Simulation summary

crystal, symmetry, functional, remark, result, observed
MnO₄Zn₃, P3m1, r2SCAN+U+rVV10, -, largest site-resolved magnetic moment 3.95 Bohr magnetons; saturation magnetisation μ_0M_s 0.00 T; magnetic energy difference ΔE = E_other − E_FM (lowest-energy other order) -159 meV per magnetic atom, -
CoCrKP₂, I4̄m2, r2SCAN, -, largest site-resolved magnetic moment 2.15 Bohr magnetons; saturation magnetisation μ_0M_s 0.00 T; abs((N_↑ − N_↓)/(N_↑ + N_↓)) at E_F 0.0 %; magnetic energy difference ΔE = E_other − E_FM (lowest-energy other order) -8 meV per magnetic atom, -
γ-nickel orthosilicate, -, PBE, -, largest site-resolved magnetic moment 1.56 Bohr magnetons; saturation magnetisation μ_0M_s 0.00 T; magnetic energy difference ΔE = E_other − E_FM (lowest-energy other order) -12 meV per magnetic atom, "Ni2SiO4 (Pnma): ordered moment 2.03 μB (for Ni, 2 K, neutron powder diffraction)"
MoO₄Ta, P1̄, r2SCANh, -, largest site-resolved magnetic moment 1.35 Bohr magnetons; saturation magnetisation μ_0M_s 0.00 T, -
BaMnSi, P4/nmm, r2SCAN, -, largest site-resolved magnetic moment 3.93 Bohr magnetons; saturation magnetisation μ_0M_s 0.00 T; abs((N_↑ − N_↓)/(N_↑ + N_↓)) at E_F 0.0 %; magnetic energy difference ΔE = E_other − E_FM (lowest-energy other order) -223 meV per magnetic atom, -
Ca₃Mn₅O₁₂, R3, r2SCAN, -, largest site-resolved magnetic moment 4.11 Bohr magnetons; saturation magnetisation μ_0M_s 0.00 T; magnetic energy difference ΔE = E_other − E_FM (lowest-energy other order) -33 meV per magnetic atom, -
FeMgNiO₄, Imma, r2SCAN+U, -, largest site-resolved magnetic moment 3.92 Bohr magnetons; saturation magnetisation μ_0M_s 0.95 T; abs((N_↑ − N_↓)/(N_↑ + N_↓)) at E_F 100 %; magnetic energy difference ΔE = E_other − E_FM (lowest-energy other order) 10 meV per magnetic atom, -
CsF₅Mn, Pnma, r2SCAN+U, -, largest site-resolved magnetic moment 2.44 Bohr magnetons; saturation magnetisation μ_0M_s 0.00 T; magnetic energy difference ΔE = E_other − E_FM (lowest-energy other order) -5 meV per magnetic atom, -
SbYZr, I4/mmm, r2SCAN+rVV10, the magnetic order is undecided, largest site-resolved magnetic moment 0.08 Bohr magnetons; saturation magnetisation μ_0M_s 0.05 T; abs((N_↑ − N_↓)/(N_↑ + N_↓)) at E_F 21 %; magnetic energy difference ΔE = E_other − E_FM (lowest-energy other order) 0.0 meV per magnetic atom, -
NiI2, P-3m1, r2SCAN+rVV10, -, largest site-resolved magnetic moment 1.40 Bohr magnetons; saturation magnetisation μ_0M_s 0.00 T; magnetic energy difference ΔE = E_other − E_FM (lowest-energy other order) -10 meV per magnetic atom, "NiI2 (R-3m): ordered moment 1.6 μB (for Ni, 4.2 K, neutron diffraction)"
AsEu₂I, R3̄m, r2SCAN, -, largest site-resolved magnetic moment 6.85 Bohr magnetons; saturation magnetisation μ_0M_s 1.22 T; abs((N_↑ − N_↓)/(N_↑ + N_↓)) at E_F 100 %; magnetic energy difference ΔE = E_other − E_FM (lowest-energy other order) 5 meV per magnetic atom, -
La2MnPdO6, P21/c, r2SCAN+U, -, largest site-resolved magnetic moment 3.02 Bohr magnetons; saturation magnetisation μ_0M_s 0.46 T; magnetic energy difference ΔE = E_other − E_FM (lowest-energy other order) 10 meV per magnetic atom, -
Gd₂O₄Pd, I4/mmm, r2SCAN+rVV10, -, largest site-resolved magnetic moment 6.85 Bohr magnetons; saturation magnetisation μ_0M_s 0.00 T; abs((N_↑ − N_↓)/(N_↑ + N_↓)) at E_F 0.0 %; magnetic energy difference ΔE = E_other − E_FM (lowest-energy other order) -5 meV per magnetic atom, -
Cl₅Eu₃HS, Cm, r2SCAN+rVV10, -, largest site-resolved magnetic moment 6.88 Bohr magnetons; saturation magnetisation μ_0M_s 0.97 T; magnetic energy difference ΔE = E_other − E_FM (lowest-energy other order) 2 meV per magnetic atom, -
orthorhombic cobalt diselenide, Pnnm, r2SCAN, -, largest site-resolved magnetic moment 1.12 Bohr magnetons; saturation magnetisation μ_0M_s 0.22 T; abs((N_↑ − N_↓)/(N_↑ + N_↓)) at E_F 100 %; magnetic energy difference ΔE = E_other − E_FM (lowest-energy other order) 56 meV per magnetic atom, -
Mn8Al9Si7, P4mm, r2SCAN, the magnetic order is undecided, largest site-resolved magnetic moment 1.25 Bohr magnetons; saturation magnetisation μ_0M_s 0.04 T; abs((N_↑ − N_↓)/(N_↑ + N_↓)) at E_F 61 %; magnetic energy difference ΔE = E_other − E_FM (lowest-energy other order) 0.0 meV per magnetic atom, -